Computed values

## hexagonal HfMo2 in P6_3/mmc
DFT-r2SCAN results
volume per atom: 18.0 Å3/atom
expt.: HfMo2 (Fd-3m): volume 17.97 Å³/atom (diffraction)

## rhombohedral MnCl2 (manganous chloride) in R-3m
DFT-PBE results
volume per atom: 26.7 Å3/atom